First-principles data

AM05 run on AgCuF3 (Pnma), (001) surface plane, d_slab = 11.0 Å finished: largest spin moment on one atom = 0.271 μB
r2SCAN run on h-LiMnBO3 (remark: not the ground state) finished: largest spin moment on one atom = 4.291 μB
HSEsol run on Sr2FeNiO6 (Fm-3m) finished: largest spin moment on one atom = 3.294 μB
PBEsol run on Na15PbLi16S16 (I4mm) finished: largest spin moment on one atom = 0.278 μB
HSE06 run on LaBrI2, S-for-Br substitution in a sheet, 1 in every 8 substituted (remark: doubtful) finished: largest spin moment on one atom = 0.709 μB
PBEsol+SOC run on CdFeC2O6 (R-3) finished: largest spin moment on one atom = 3.592 μB, largest orbital moment on one atom, in size = 0.391 μB
HSE06 run on CsMnVCl6 (P312), (11-20) surface plane, d_slab = 6.3 Å finished: largest spin moment on one atom = 4.452 μB
r²SCAN+rVV10 run on Sc2VO5 (I-4) finished: largest spin moment on one atom = 1.006 μB
HISS run on Sr2Ag2NiO2Se2 (I4/mmm) finished: largest spin moment on one atom = 1.755 μB
vdW-DF-cx run on Ba2SrO3 (Fddd), N-for-O substitution (site 1 of 2), 1 in every 12 substituted (remark: doubtful: differences from other cells or methods may come from unequal k-meshes, smearings or other settings) finished: largest spin moment on one atom = 0.718 μB
r2SCAN run on NpCl3 (P63/m), (0001) surface plane, d_slab = 6.3 Å finished: largest spin moment on one atom = 3.972 μB
PBEsol run on 1T-Li2NiO2, (0001) surface plane, d_slab = 14.8 Å finished: largest spin moment on one atom = 1.520 μB
HSE06 run on W5CrN6 (P3m1) finished: largest spin moment on one atom = 2.035 μB
PBEsol+SOC run on Ba3Zn2NiO6 (C2) finished: largest spin moment on one atom = 1.418 μB, largest orbital moment on one atom, in size = 0.227 μB
HSE12 run on La2ZnVO6 (R-3) finished: largest spin moment on one atom = 0.842 μB
r²SCAN+D3(BJ)-ATM run on Cs2IrClBr5 (I4mm), (100) surface plane, d_slab = 11.0 Å finished: largest spin moment on one atom = 0.637 μB
r2SCAN run on ordered K0.6Na0.4I (Immm), S-for-I substitution (next to 4 K and 2 Na), 1 in every 15 substituted (remark: doubtful: two programs disagree under PBEsol) finished: largest spin moment on one atom = 0.808 μB
PBEsol run on Ti3V2CrC6 (C2/m), Sc-for-Ti substitution (site 1 of 2), 1 in every 6 substituted (remark: doubtful) finished: largest spin moment on one atom = 0.468 μB
PBEsol run on KCrS2 (P-3m1) finished: largest spin moment on one atom = 2.737 μB [experiment: KCrS2 (R-3m): ordered moment = 3.04 μB (for Cr, by neutron scattering)]
PBEsol run on MnSn2O2Cl2, sheet finished: largest spin moment on one atom = 4.120 μB
r²SCAN+rVV10 run on K3ReC4N4O2 (P-1), neutral N-on-C antisite (site 1 of 2), 28-atom cell (remark: doubtful: the result may have an error that comes from the set-up or the analysis) finished: largest spin moment on one atom = 0.143 μB
r²SCAN+D3(BJ) run on Ba4P2S (I41/amd), neutral vacancy on the Ba sublattice, 28-atom simulation cell (remark: doubtful: differences from other cells or methods may come from unequal k-meshes, smearings or other settings) finished: largest spin moment on one atom = 0.548 μB
vdW-DF2 run on InNiF6 (R-3) finished: largest spin moment on one atom = 0.833 μB
TASK run on TiVCoAl (F-43m), (110) surface plane, d_slab = 10.5 Å (remark: doubtful) finished: largest spin moment on one atom = 2.625 μB